DFT results

r2SCAN gives the (11-20) surface plane of Ga3Co4Mg (R-3m) (film 6.1 angstroms in thickness) a density of states N(E) averaged over approximately EF ± 0.2 eV of 0.477 states/eV per atom, a spin polarization near EF of -12.35 % and a max. atomic spin moment ms of 1.485 μB.
optB88-vdW predicts that Nb2Ru (I4/mmm) has a density of states N(E) averaged over approximately EF ± 0.2 eV of 0.959 states/eV per atom and an average band velocity magnitude at EF of 4.147 10⁵ m/s.
HSE06 gives the (110) surface plane of CuSc3Mg2 (P4/mmm) (film 4.6 angstroms in thickness) a density of states N(E) averaged over approximately EF ± 0.2 eV of 0.579 states/eV per atom.
r2SCAN predicts that UPdIn (P-62m) has a density of states N(E) averaged over approximately EF ± 0.2 eV of 1.110 states/eV per atom, a spin polarization near EF of 51.69 % and a max. atomic spin moment ms of 2.478 μB. In experiments on it, the ordered moment is 1.5 μB (for U).
r2SCAN+D3(BJ)-ATM+SOC gives the (10-10) surface plane of Al3IrTa2 (P6_3/mmc) (film 8.9 angstroms in thickness) a density of states N(E) averaged over approximately EF ± 0.2 eV of 0.445 states/eV per atom.
r2SCAN predicts that the (001) surface plane of PtZrGe (Pnma) (film 11.5 angstroms in thickness) has a density of states N(E) averaged over approximately EF ± 0.2 eV of 0.462 states/eV per atom.
r2SCAN gives the (110) surface plane of AlYLaMg (F-43m) (film 5.3 angstroms in thickness) a density of states N(E) averaged over approximately EF ± 0.2 eV of 1.290 states/eV per atom.
HSE06 gives the (100) surface plane of AgNiLaSi2 (P4/nmm) (film 4.2 angstroms in thickness) (remark: doubtful) a density of states N(E) averaged over approximately EF ± 0.2 eV of 0.341 states/eV per atom.
MVS predicts that CaRhP (I41md) has a density of states N(E) averaged over approximately EF ± 0.2 eV of 0.433 states/eV per atom.
v2-sregTM predicts that the (11-20) surface plane of Zn4Rh2GeSi (P-6m2) (film 10.2 angstroms in thickness) (remark: doubtful: the cells may differ in a second way, such as a distortion that only some of them made, so their differences needn't come from the stated change) has a density of states N(E) averaged over approximately EF ± 0.2 eV of 0.334 states/eV per atom.
r2SCAN gives a (0001) slab of In3Ag3Mg (slab thickness of about 11 Å, indexed in the ordered cell, In atoms nearest the surface replaced with Sn) (remark: doubtful) a density of states N(E) averaged over approximately EF ± 0.2 eV of 0.601 states/eV per atom.
vdW-DF-cx gives Ir2SrAs2 (I4/mmm) a density of states N(E) averaged over approximately EF ± 0.2 eV of 0.422 states/eV per atom.
HSE06 gives the (101) surface plane of Ru3TaSi2 (P4/mmm) (film 11.1 angstroms in thickness) a density of states N(E) averaged over approximately EF ± 0.2 eV of 0.287 states/eV per atom.
r2SCAN+SOC predicts that the (110) surface of Sc3Ir2Zn (P4/mmm) (6.7 Å film) (remark: doubtful) has a density of states N(E) averaged over approximately EF ± 0.2 eV of 0.646 states/eV per atom.
MS1 gives the (100) surface plane of Al2NiNb (I-4m2) (film 7.5 angstroms in thickness) a density of states N(E) averaged over approximately EF ± 0.2 eV of 0.834 states/eV per atom.
r2SCAN gives the (101) surface plane of CuZr4As (P4/mcc) (film 6.2 angstroms in thickness) a density of states N(E) averaged over approximately EF ± 0.2 eV of 1.149 states/eV per atom.
PBEsol predicts that the (10-10) surface plane of MoVSi (P-62m) (film 23.0 angstroms in thickness) has a density of states N(E) averaged over approximately EF ± 0.2 eV of 0.635 states/eV per atom.
HSE06 gives the (100) surface of Y3Pd2 (P4/mbm) (7.7 Å film) a density of states N(E) averaged over approximately EF ± 0.2 eV of 0.889 states/eV per atom.
MS-B86bl gives a (111) slab of Ru3V (thickness ~9 Å, Ir replacing the outermost Ru atoms) (remark: doubtful) a density of states N(E) averaged over approximately EF ± 0.2 eV of 1.036 states/eV per atom.
LDA predicts that the (110) surface plane of In5ZnMg4 (P4/mmm) (film 6.7 angstroms in thickness) (remark: doubtful) has a density of states N(E) averaged over approximately EF ± 0.2 eV of 0.479 states/eV per atom.
PBEsol gives a (010) film of LaCo2Zn5 (about 7 Å thick (on the ordered crystal's own axes), with Ga for the outermost Zn) (remark: doubtful) a density of states N(E) averaged over approximately EF ± 0.2 eV of 0.642 states/eV per atom.
HSE06 gives the (010) surface of ScZrZn2 (Cmcm) (14.0 Å film) a density of states N(E) averaged over approximately EF ± 0.2 eV of 0.611 states/eV per atom.
r2SCAN+SOC gives Pt8Ir (I4/mmm) a density of states N(E) averaged over approximately EF ± 0.2 eV of 1.585 states/eV per atom.
vdW-DF2 gives a (110) film of MgAuSb (about 11 Å thick (on the ordered crystal's own axes)) a density of states N(E) averaged over approximately EF ± 0.2 eV of 0.217 states/eV per atom.
WC predicts that a (010) film of VHf3NbC5 (about 9 Å thick (on the ordered crystal's own axes), with W for the outermost Nb) has a density of states N(E) averaged over approximately EF ± 0.2 eV of 0.284 states/eV per atom.
PBEsol predicts that Pd2NbZr3 (P4/mmm) has a density of states N(E) averaged over approximately EF ± 0.2 eV of 1.096 states/eV per atom, a G_VRH of 30.09 GPa, a Hill-averaged Young's modulus of 84.33 GPa, a C11 of 168.1 GPa, a C12 of 142.6 GPa and a C13 of 125.2 GPa.
PBEsol predicts that the (100) surface plane of NiLaGeN (P4/nmm) (film 7.6 angstroms in thickness) has a density of states N(E) averaged over approximately EF ± 0.2 eV of 0.559 states/eV per atom.
HSE06 gives the (100) surface plane of CoMgGe (P4/nmm) (film 9.6 angstroms in thickness) a density of states N(E) averaged over approximately EF ± 0.2 eV of 0.547 states/eV per atom.
HSEsol predicts that the (10-10) surface plane of Sc2As (P-62m) (film 6.3 angstroms in thickness) has a density of states N(E) averaged over approximately EF ± 0.2 eV of 0.549 states/eV per atom.
BEEF-vdW gives Tl2PdNaF6 (I4/mmm) a density of states N(E) averaged over approximately EF ± 0.2 eV of 0.507 states/eV per atom.
r2SCAN predicts that the (001) surface plane of GaIn6Mg5 (Immm) (film 20.2 angstroms in thickness) (remark: doubtful) has a density of states N(E) averaged over approximately EF ± 0.2 eV of 0.360 states/eV per atom.
PBEsol gives a (110) slab of BiRu2Sc (thickness ~9 Å, Cu replacing the outermost Ru atoms) a density of states N(E) averaged over approximately EF ± 0.2 eV of 0.394 states/eV per atom.